Computed values

CdAuSb (F-43m), uniaxial [001] strain of +1.2% / PBE / theoretical density 9.613 g/cm3 / ⟨d_NN⟩ 2.892 angstrom / minimum distance from Au to its nearest neighbors 2.892 angstrom / longest Au–neighbour distance in the first coordination sphere 2.892 angstrom / strain averaged over the two transverse directions -0.507 %
AlInO3 (R32), ε_biax = -0.8% in the (11-20) plane / PBEsol / lattice parameter a 5.170 angstrom / c-axis length 13.50 angstrom / theoretical density 6.007 g/cm3 / ⟨d_NN⟩ 1.962 angstrom / minimum distance from Al to its nearest neighbors 1.909 angstrom / longest Al–neighbour distance in the first coordination sphere 1.979 angstrom
InB5N5Sb (P3m1) / rVV10 / theoretical bandgap 0.00 eV
EuSiN2 (P3m1) / r2SCAN+rVV10 (remark: doubtful) / DOS within ~0.2 eV of E_F 0.247 states/eV per atom / spin polarization near E_F 85.11 %
rutile titania (P42/mnm), strained +0.75% in shear between [100] and [001] / PBEsol / ⟨d_NN⟩ 1.941 angstrom / minimum distance from Ti to its nearest neighbors 1.941 angstrom / longest Ti–neighbour distance in the first coordination sphere 1.978 angstrom
Ti2NBr (P-6m2), +1% biaxial strain in the (0001) plane / PBEsol / DOS within ~0.2 eV of E_F 0.588 states/eV per atom / mean Fermi speed 2.964 10⁵ m/s / energy difference ΔE with respect to the unstrained lattice 2.947 meV atom⁻¹ / ⟨σ_∥⟩ (tension positive) 3.534 GPa
Co2RhTa (P4/mmm) / PBEsol / DOS within ~0.2 eV of E_F 0.842 states/eV per atom / mean Fermi speed 3.099 10⁵ m/s
Bi2Pd4ZrCa (R-3m), pressure: 4 GPa / vdW-DF-cx / DOS within ~0.2 eV of E_F 0.252 states/eV per atom
HfPtSi (F-43m) / PBEsol / lowest zone-centre optic mode frequency (negative when imaginary) 183.9 1/cm
Cu2KPBr (I4mm), pressure: 2 GPa / LAK / mean atomic volume 21.5 A^3/atom
VTaH (Cm), biaxially strained by +1.5% in the (001) plane, cell otherwise fixed / PBEsol / DOS within ~0.2 eV of E_F 0.640 states/eV per atom / mean Fermi speed 4.364 10⁵ m/s / energy difference ΔE with respect to the unstrained lattice 6.330 meV atom⁻¹ / ⟨σ_∥⟩ (tension positive) 6.403 GPa
Ge5SiN8 (F-43m), ε_biax = -2% in the (001) plane / PBEsol / theoretical bandgap 1.76 eV
Sn2CuAgNi4 (P4/mmm), strained +2.25% in shear between [100] and [001] / PBE / ⟨d_NN⟩ 2.590 angstrom / minimum distance from Sn to its nearest neighbors 2.566 angstrom / longest Sn–neighbour distance in the first coordination sphere 3.177 angstrom
thortveitite-type YDS, ε_biax = -1.6% in the (100) plane / PBE / longest Y–neighbour distance in the first coordination sphere 2.320 angstrom / ε_⊥ (normal to the (100) plane) 1.325 %
CaHfB4C4 (P4/m) / MACE-MPA-0 (machine-learned potential) / lowest zone-centre optic mode frequency (negative when imaginary) -46.86 1/cm
orthorhombic platinum silicide / PBEsol / lattice parameter a 5.585 angstrom / cell length b 3.607 angstrom / c-axis length 5.913 angstrom / theoretical density 12.44 g/cm3 / ⟨d_NN⟩ 2.421 angstrom / minimum nearest-neighbour distance for Pt 2.421 angstrom; vs measured: a = 5.595, b = 3.603, c = 5.932 Å (diffraction, on the paper's own axes), density = 12.4 g/cm³ (orthorhombic, 298 K)
In2BiYO6 (P-3m1), ε_biax = +4.5% in the (0001) plane / PBEsol / mean atomic volume 15.1 A^3/atom
GaAl2PAs2 (P3m1), +1.5% biaxial strain in the (0001) plane / PBE / lowest zone-centre optic mode frequency (negative when imaginary) 68.27 1/cm
Zn4SSe2Te (I-4) / HSE06@PBE / theoretical minimum direct energy gap 2.067 eV
BiSb5Te9, 2D form, uniaxial strain of -1% in the sheet plane, transverse to the shortest primitive vector / revPBE / ionization potential (IP) 4.96 eV
IrRu5 (P-6m2), uniaxial [1-100] strain of +2.4% / MACE-MPA-0 (machine-learned potential) / mean atomic volume 14.1 A^3/atom
NbTaC2 (P4/mmm), uniaxial [110] strain of +0.75% / r2SCAN / strain averaged over the two transverse directions -0.162 %
SnGe2Te3 (P-3m1), ε_biax = +2% in the (0001) plane / PBE / energy difference ΔE with respect to the unstrained lattice 5.636 meV atom⁻¹ / ⟨σ_∥⟩ (tension positive) 1.529 GPa
Mg2NaAs2 (R-3m) / r2SCAN+rVV10 / mean atomic volume 23.0 A^3/atom
Cs2In2Br3F3 (R3m) / LDA / mean atomic volume 25.9 A^3/atom
lanthanum scandate (LaScO3) (P3m1), pressure: 8 GPa / r2SCAN (remark: doubtful) / m_h* (harmonic average over directions) 2.174 mₑ
emplectite BiCuS2, ε_biax = +2.4% in the (001) plane / RPBE / mean atomic volume 24.5 A^3/atom; vs measured: unstrained BiCuS2 (Pnma): volume = 21.81 Å³/atom (diffraction)
Ni3PtGeSi3 (Pm), uniaxial [100] strain of -3% / PBEsol / longest Ge–neighbour distance in the first coordination sphere 2.574 angstrom / strain averaged over the two transverse directions 1.120 %
Ti3ZrO8 (C222), uniaxial [010] strain of +1.5% / rev-vdW-DF2 / average electron effective mass 0.68 mₑ
Ni6NdLiO8 (Pmm2) / PBE+U / mean atomic volume 11.4 A^3/atom
Sn2SSe (Pmc21) / rev-vdW-DF2 / theoretical density 5.562 g/cm3 / ⟨d_NN⟩ 2.695 angstrom / lattice parameter a 4.105 angstrom / cell length b 4.420 angstrom / c-axis length 11.46 angstrom / ⟨d_NN⟩ (Sn site, 3-fold coordination) 2.745 angstrom
SnGe2O6 (C222), on the lattice of Ti2SnO6 / LDA / theoretical bandgap 1.45 eV